Calculated properties

With r²SCAN, we obtain for a P-for-Te substitution in ordered Mg0.5Cd0.5S0.75Te0.25 (P3m1) (1 in 4) a substitution energy of 1.05 eV.

With HSE06, we obtain for a Bi-for-Sn substitution in SnTiO3 (P-1) (1 in 6) a calculated widest gap near the Fermi level of 1.556 eV, a calculated gap between filled and empty levels of 1.472 eV, a net spin moment of the cell of 1 μB and a largest spin moment on one atom of 0.687 μB. Experimentally, undoped SnTiO3 (R-3) has a band gap of 1.82 eV (powder, diffuse reflectance).

With AM05, we obtain for Ta substituting for Zr in Zr2AgS4 (I41/amd) (1 in 8) a density of states within about 0.4 eV of the Fermi level of 0.358 states/eV per atom.

With GGA-PBEsol, we obtain for a (0001) film of EuHg3 (about 8 Å thick, with Cd for the outermost Eu) (remark: doubtful) a density of states within about 0.2 eV of the Fermi level of 0.617 states/eV per atom.

Calculations on the (001) surface of Ti4W (P21/m) (20.7 Å film) with GGA-PBEsol yield a surface energy of 2.08 J/m².

Calculations on BiSb5Te9 (P3m1) with HSE06+D3(BJ) yield a calculated widest gap near the Fermi level of 0.504 eV and a calculated gap between filled and empty levels of 0.504 eV.

With GAM, we obtain for In2MnTeO8 (Cmmm) (remark: doubtful: it includes the strain energy of another functional's geometry) a formation energy of -1.15 eV per atom.

Calculations on the (001) surface of Fr5HF4 (I4/m) (12.3 Å film) with HSE06 (remark: doubtful) yield a calculated band gap of 3.21 eV.